## InAl2N3 (I-4m2)
DFT-PBEsol results
CBM effective mass: 0.21 m_0

## hexagonal La2O3 (P-3m1), under 2 GPa pressure
vdW-DF-cx results
volume: 15.9 Å³ per atom
experiment: La2O3 (Ia-3) at ambient pressure: volume 18.62 Å³/atom (diffraction)